First-principles data

When Ba2HgWO6 (space group Fm-3m) is calculated with HSE06, the calculated bandgap is 3.87 eV. When rhombohedral LuSF (space group No. 166) is calculated with HSE06, the calculated bandgap is 3.51 eV. When cubic AuAg3S2 (space group No. 214) is calculated with HSE06, the calculated bandgap is 1.15 eV. We ran DD-r²SCANH with spin-orbit coupling on tetragonal Sn2Mg2ScLi (space group No. 115) and found that its calculated bandgap is 0.92 eV. When Hf2N2Se (space group Immm) is calculated with HSE06, the calculated bandgap is 2.96 eV. When tetragonal WLi4O5 (space group No. 87) is calculated with HSE06, the calculated bandgap is 4.16 eV. In the lab, WLi4O5 (P-1) shows an optical gap of 4.12 eV (powder, absorption onset in UV-Vis diffuse reflectance). We ran HSE06 on monoclinic PbRaF4 (space group No. 8) and found that its calculated bandgap is 5.92 eV. When CaB2O3F2 (space group C2) is calculated with HSE06, the calculated bandgap is 7.98 eV. We ran HSE06 on orthorhombic AgNdPo2 (space group No. 19) (remark: 4f levels left out) and found that its calculated bandgap is 1.11 eV. We ran r²SCAN on rhombohedral PtSiS (space group No. 146) and found that its calculated bandgap is 1.66 eV. We ran r²SCAN+rVV10 on monoclinic barium hexafluoroplumbate(IV) (space group No. 12) and found that its calculated bandgap is 3.43 eV. We ran HSE06 with spin-orbit coupling on wurtz-stannite CdCu2SiS4 and found that its calculated bandgap is 2.37 eV. In experiments on it, the optical gap is 2.52 eV (at an unstated temperature, by diffuse reflectance spectroscopy). We ran HSE06 on tetragonal WTiCs2N4 (space group No. 82) and found that its calculated bandgap is 2.48 eV. When cubic NaB6 (space group No. 221) is calculated with r²SCAN, the calculated bandgap is 0.00 eV. We ran LDA on tetragonal TiZr4Te4 (space group No. 87) and found that its calculated bandgap is 0.00 eV. We ran DD-r²SCANH on orthorhombic CaB3C4N (space group No. 25) and found that its calculated bandgap is 1.89 eV. We ran r²SCAN+rVV10 on 2H-molybdenum(IV) telluride and found that its calculated bandgap is 0.87 eV. In experiments on it, the band gap is 1.0 eV (2H). We ran HSE06 on trigonal In3Se3Br (space group No. 156) and found that its calculated bandgap is 1.44 eV. We ran HSE06 on Li5CdO3 (space group P21/m) and found that its calculated bandgap is 1.53 eV. When trigonal Sn2Ca2S3I2 (space group No. 164) is calculated with G0W0 with spin-orbit coupling, the calculated bandgap is 1.50 eV. We ran HSE06 on trigonal TlSbO3 (space group No. 163) and found that its calculated bandgap is 3.53 eV. We ran HSE06 on Ra2PdZrO6 (space group R3m) and found that its calculated bandgap is 3.45 eV. When rhombohedral potassium calcium triiodide (space group No. 161) is calculated with r²SCAN+rVV10, the calculated bandgap is 4.59 eV. We ran HSE06 on wolframite-type magnesium molybdate and found that its calculated bandgap is 3.95 eV. In the lab, MgMoO4 (C2/m) shows an optical gap of 4.97 eV (the energy at which the edge's Urbach tails converge, from 100 to 500 K, by optical absorption, on a single crystal). When monoclinic AlBe3LiS5 (space group No. 4) is calculated with GW (G0W0@r²SCAN), the calculated bandgap is 5.74 eV. When PaO2Br (space group Cmcm) is calculated with HSE06, the calculated bandgap is 3.89 eV. When tetragonal anhydrous lithium hydroxide (space group No. 129) is calculated with HSE06, the calculated bandgap is 6.11 eV. We ran r²SCAN on orthorhombic Sn2Rb3F7 (space group No. 42) and found that its calculated bandgap is 3.86 eV. We ran r²SCAN+rVV10 on Na3AuTe (space group P4/nmm) and found that its calculated bandgap is 0.00 eV. We ran r²SCAN+rVV10 on rhombohedral CsCl3 (space group No. 166) and found that its calculated bandgap is 2.77 eV. When Pd2AgHg (space group I4/mmm) is calculated with r²SCAN, the calculated bandgap is 0.00 eV. We ran HSE06 on rhombohedral NbCu3TeSe3 (space group No. 160) and found that its calculated bandgap is 1.92 eV.